Simulation summary

compound, symmetry, case, theory, result, expt.
K₂CoFe₂O₆, "C222, no. 21", -, "r2SCAN linear response, Monte Carlo", linear-response Néel temperature TN 1312 K, -
ZnGaAsTe, "Pmm2, no. 25", -, HSE06, calculated band gap Eg 1.43 eV, -
ScGa, "P4/mmm, no. 123", -, BEEF-vdW, atomic volume 19.0 Å3/atom, ScGa (Cmcm): volume = 19.98 Å³/atom (diffraction)
CrNbVO₆, "P-42₁m, no. 113", "double counting: following, kelvin: 600", PBEsol+DMFT at 600 K, share of the density of states projected onto magnetic ions at the poorer edge of that gap 78 %, -